According to r2SCAN meta-GGA, a substitutional arsenic impurity at the aluminum site in 2H delafossite silver aluminium oxide (12.5% As-doped) has a calculated largest spacing between adjacent energy levels near the Fermi level of 0.317 eV and a calculated electronic gap between occupied and empty levels of 0.317 eV. Measurements on AgAlO2 (Pna21) find an optical gap of 2.95 eV (at an unstated temperature, on a powder).
According to r2SCAN+rVV10, Ga substituting for Ni in inverse spinel NiFe2O4 (Imma) (1 in 4) has a calculated largest spacing between adjacent energy levels near the Fermi level of 0.465 eV and a calculated electronic gap between occupied and empty levels of 0.000 eV.
According to revTPSS, Sr3Ti2SnO9 (P-3m1) has a calculated largest spacing between adjacent energy levels near the Fermi level of 2.664 eV and a calculated electronic gap between occupied and empty levels of 2.664 eV.
At the HSE06+D3(BJ) level, a substitutional cobalt impurity at the sulfur site (site 1 of 3) in hafnium trisulphide (HfS3) (P2_1/m) (1 in every 24 substituted) shows a calculated largest spacing between adjacent energy levels near the Fermi level of 1.192 eV, a calculated electronic gap between occupied and empty levels of 1.192 eV, a net μ_spin per cell of 1 μB and a largest on-site spin moment of 1.711 μB. In experiments on undoped HfS3 (ZrSe3 type, P21/m), the optical gap is 1.95 eV (diffuse reflectance spectroscopy).
According to TPSS, Ca2LaTaN4 (Pmn2_1) has a calculated largest spacing between adjacent energy levels near the Fermi level of 2.270 eV and a calculated electronic gap between occupied and empty levels of 2.270 eV.
At the optPBE-vdW level, barium metatitanate (BaTiO3) (C222_1) shows a calculated largest spacing between adjacent energy levels near the Fermi level of 2.143 eV and a calculated electronic gap between occupied and empty levels of 2.143 eV. In the lab, BaTiO3 (P4mm) shows a band gap of 3.3 eV (n-type).
According to GW (G0W0 from r2SCAN), a substitutional tin impurity at the silicon site in zinc metasilicate (ZnSiO3) (Ibam) (25% Sn-doped) has a calculated largest spacing between adjacent energy levels near the Fermi level of 5.287 eV and a calculated electronic gap between occupied and empty levels of 5.287 eV.
According to r2SCAN+D3(BJ), a substitutional sulfur impurity at the selenium site (3-fold site) in Sb2SeTe2 (P-1) (1 in every 6 substituted) has a calculated largest spacing between adjacent energy levels near the Fermi level of 0.305 eV and a calculated electronic gap between occupied and empty levels of 0.305 eV. As measured, undoped Sb2SeTe2 (alloy, R-3m) has a band gap of 0.42 eV (98 K, FTIR).
According to HSE06 hybrid DFT, SrHfO3 (Pnma) has a calculated largest spacing between adjacent energy levels near the Fermi level of 5.859 eV and a calculated electronic gap between occupied and empty levels of 5.859 eV. Experiment gives SrHfO3 (Pnma) a band gap of 6.1 eV (film, spectroscopic ellipsometry).
At the PBE0 level, ordered Mg0.5Hg0.5Te (C2/c) shows a calculated largest spacing between adjacent energy levels near the Fermi level of 2.837 eV and a calculated electronic gap between occupied and empty levels of 2.837 eV.
At the r2SCAN meta-GGA level, a substitutional arsenic impurity at the germanium site (site 3 of 3) in Si6Ge5Sn (P-4m2) (1 in every 20 substituted) shows a calculated largest spacing between adjacent energy levels near the Fermi level of 0.365 eV and a calculated electronic gap between occupied and empty levels of 0.000 eV.
According to HSE06 hybrid DFT, a substitutional cadmium impurity at the silicon site in eulytite (bismuth orthosilicate) (1 in every 6 substituted) has a calculated largest spacing between adjacent energy levels near the Fermi level of 4.184 eV, a calculated electronic gap between occupied and empty levels of 0.359 eV, a net μ_spin per cell of 2 μB and a largest on-site spin moment of 0.160 μB. When undoped Bi4Si3O12 (I-43d) is measured, the optical gap is 4.35 eV (single crystal, transmission cut-off wavelength).